Simulation summary

PBEsol run on PtNi3Al4(1 1 0) slab in P4/mmm, 8.2 Å film finished: workfunction = 4.8 eV
PBEsol run on Si4GeC3 in P-43m finished: bulk modulus = 163 GPa
PET-OMat-S (machine-learned potential) run on Rb2PbCl6 (rubidium hexachloroplumbate) in Fm-3m, neutral H interstitial (H_i), 36-atom cell, from the pure elements (remark: doubtful: the cell's symmetry or starting geometry may have kept it from a lower structure) finished: defect formation energy = 2.2 eV
PBE+D3(BJ) run on MoSeTe in P-3m1, 2D sheet, 1 layer finished: average nearest-neighbor distance = 2.596 Å, distance between the outermost atomic planes = 3.494 Å, lattice parameter a = 3.387 Å
PBE run on Fe4Mn3Pt in P4/mmm finished: formation energy = 0.1 eV/atom
PBEsol run on PbCl2-type ytterbium dihydride(1 0 0) slab, 11.3 Å film (remark: 4f levels left out) finished: electron affinity (EA) = 2.5 eV
PBE run on GeSiO4(0 1 0) slab in Cmmm, 12.4 Å film finished: VBM depth below vacuum = 7.8 eV
PBE0@PBE run on Zn2SSe in Pmc21, (010) surface, 6.8 Å film finished: calculated electronic band gap = 3.6 eV
HSE06 run on AlN (aluminum nitride), 2D sheet finished: calculated electronic band gap = 4.1 eV
LDA run on Co2Cu(0 0 1) slab in C2/m, 11.3 Å film finished: near-Fermi-level density of states (DOS, window half-width ≈ 0.2 eV) = 0.947 states/eV per atom, degree of spin polarisation around EF = -64.45 %, largest local spin magnetic moment μ_spin = 1.746 Bohr magnetons
PET-OMat-S (machine-learned potential) run on Co3InSnS2 in R-3m, Sb substituting for Sn, 1 in 4 finished: substitution energy = 0.4 eV
r2SCAN run on WNbO4 in P-6m2, substitutional Sb impurity at the Nb site (Sb_Nb), 1 in 4 (remark: doubtful: it includes the strain energy of another functional's geometry) finished: substitution energy = 6.8 eV
r2SCAN+rVV10 run on GeP in C2/m finished: calculated electronic band gap = 0.5 eV [measured: band gap = 0.9 eV]
PBEsol+D3(BJ) run on Zn2NCl in R3m, 2D sheet, 1 layer (remark: doubtful) finished: VBM depth below vacuum = 4.2 eV
PBE run on GeSSe, substitutional In impurity at the Ge site (In_Ge) (next to 2 S and 4 Se) in a sheet, 1 in 16 finished: workfunction = 5.8 eV
PBEsol run on LuAgSe2(0 0 1) slab in P2_12_12_1, 13.4 Å film finished: VBM depth below vacuum = 5.8 eV
PBE run on Ti4Ru5Ni in P4/mmm, substitutional Fe impurity at the Ru site (Fe_Ru) (next to 4 Ni, 6 Ru and 4 Ti), 20% Fe finished: near-Fermi-level density of states (DOS, window half-width ≈ 0.4 eV) = 0.638 states/eV per atom, degree of spin polarisation around EF = -30.91 %, net spin magnetisation per cell = 2.668 Bohr magnetons, largest local spin magnetic moment μ_spin = 2.218 Bohr magnetons
PBEsol run on MgHg2 in I4/mmm finished: formation energy = -0.2 eV/atom [measured: formation enthalpy = -60.5 kJ/mol (298 K, Knudsen effusion mass spectrometry)]
PBEsol run on BaCd2Sb2(10-11) slab in P-3m1, 11.0 Å film finished: electron affinity (EA) = 3.3 eV
r2SCAN run on SnHfO4 in Cmmm, (100) surface, 13.5 Å film finished: calculated direct gap Eg,dir = 2.146 eV
Stillinger-Weber (force field) run on zinc-blende HgSe in F-43m, (110) surface, 11.1 Å film finished: specific surface energy = 0.5 J/m2
HSE06 run on In2GaN3 in P3m1, neutral Ga interstitial (Ga_i), 36-atom cell (remark: doubtful) finished: calculated largest Eg near the Fermi energy = 1.135 eV, net spin magnetisation per cell = 0.498 Bohr magnetons, largest local spin magnetic moment μ_spin = 0.075 Bohr magnetons
r2SCAN run on Al5In3Ga4Te2Se10, 2D sheet (remark: doubtful) finished: electron affinity (EA) = 3.7 eV
PBEsol run on NaAlSi in P4/nmm, under +0.75% of biaxial strain in the (001) plane finished: near-Fermi-level density of states (DOS, window half-width ≈ 0.4 eV) = 0.153 states/eV per atom